| formula | space group | system | method | result | observed |
|---|---|---|---|---|---|
| triclinic Zn₄Cd₂Se₄STe | P1 | - | GGA-PBEsol | electron effective mass 0.09 m_0 | - |
| cubic AlScYZn | F4̄3m | - | HSE | average volume per atom 21.2 Å^3/atom | - |
| cubic RhRb₃H₆ | Fm3̄m | - | GGA-PBEsol | GH 15.01 GPa; Young's modulus E in the Hill approximation 37.50 GPa; second-order elastic constant C11 51.45 GPa; second-order elastic constant C12 11.66 GPa; second-order elastic constant C44 12.41 GPa | - |
| rhombohedral Ta₂MgC | R3m | - | r2SCAN-L | near-Fermi-level density of states (DOS, window half-width ≈ 0.2 eV) 0.380 states/eV per atom; average electron speed at the Fermi level 3.114 10⁵ m/s | - |
| monoclinic Mo₅Ta₃ | C2 | - | GGA-PBEsol | lowest zone-centre optic mode frequency (negative when imaginary) 137.5 cm-1; e-ph coupling constant 0.250; mean free path of electrons at 300 K 16.39 nm | - |
| cubic PdSrF₆ | Fm3̄m | +1% (001) biaxial strain | mBEEF | average volume per atom 20.4 Å^3/atom | - |
| rock-salt TaC | Fm-3m | -1.5% uniaxial strain along [111] | N12 | average volume per atom 10.7 Å^3/atom | unstrained TaC (Fm-3m): volume 11.04 Å³/atom (diffraction) |
| ZrSnSe3Te | P3m1 | - | r2SCAN+rVV10 | ΔEf -0.91 eV atom⁻¹ | - |